scheelite-type NaReO₄, +3.6% biaxial strain in the (001) plane
functional: MACE-MPA-0 (machine-learned potential)
mean atomic volume: 16.0 A^3/atom

ZrTi (Pm3̄m), at 5 GPa
functional: EAM (force field)
remark: without LO-TO splitting
ω_max(Γ): 246 cm-1

Ni (Im3̄m)
functional: GGA-PBEsol
remark: doubtful: the cell is unstable against strain in DFT
C11: 159.6 GPa
C12: 249.3 GPa
C44: 173.3 GPa

TiAl (P-6m2), -3% biaxial strain in the (0001) plane
functional: EAM (force field)
strain energy: 17.82 meV atom⁻¹
⟨σ∥⟩ (tension positive): -6.001 GPa

Pb2GeSiO8 (C2/m)
functional: LDA
E_form: -1.76 eV per atom

LaCeH₆ (R3̄m), +1.5% biaxial strain in the (11-20) plane
functional: GGA-PBE
remark: doubtful
N(E) within ~0.2 eV of EF: 0.887 states/eV per atom

InGa₂As₃ (P6₃mc)
functional: SevenNet-l3i5 (machine-learned potential)
bulk elastic modulus: 52 GPa

Pb₂ZrHfO₆ (P4mm), on the lattice of Pb2ZrTiO6
functional: GGA-PBEsol
calculated energy gap: 2.15 eV

wurtzite MgO (P6₃mc)
functional: MACE-MPA-0 (machine-learned potential)
mean atomic volume: 12.1 A^3/atom
experimental value: MgO (Fm-3m): volume = 9.34 Å³/atom (diffraction)

SnMoS₄ (P6̄m2), -1.2% biaxial strain in the (0001) plane
functional: rev-vdW-DF2
remark: doubtful: the gap is so narrow that the bands may be crossed or inverted
calculated lowest direct bandgap: 1.152 eV

Ag₂Y (Fd3̄m), on the lattice of Li2Y
functional: PET-OMat-S (machine-learned potential)
G_Hill: 11.76 GPa
Young's modulus E in the Hill approximation: 32.38 GPa
C11: 58.31 GPa
C12: 36.54 GPa
C44: 12.38 GPa
polycrystalline Poisson's ratio ν (Hill average): 0.377

In₂BAlN₄ (I4̄2m)
functional: vdW-DF-cx
calculated energy gap: 0.81 eV

HfSSe (P3m1)
functional: PBE+D3(BJ)
mean atomic volume: 22.9 A^3/atom

VTiCN (R3m), +2% uniaxial strain along [1-100]
functional: PET-OMat-S (machine-learned potential)
mean atomic volume: 9.5 A^3/atom

BiSbSe₂Te, 2D form, +0.75% biaxial strain in its plane
functional: PET-OMat-S+D3(BJ) (machine-learned potential)
frequency of the lowest Γ-point optical mode (negative values denote imaginary frequencies): 47.76 cm-1

MnZn₅O₆ (P3m1)
functional: GGA-PBE
cell length a: 3.306 angstrom
unit-cell parameter c: 16.00 angstrom
density: 5.239 g cm⁻³
mean NN distance: 2.010 angstrom
minimum distance from Mn to its nearest neighbors: 2.034 angstrom
longest Mn bond length in the first coordination shell: 2.044 angstrom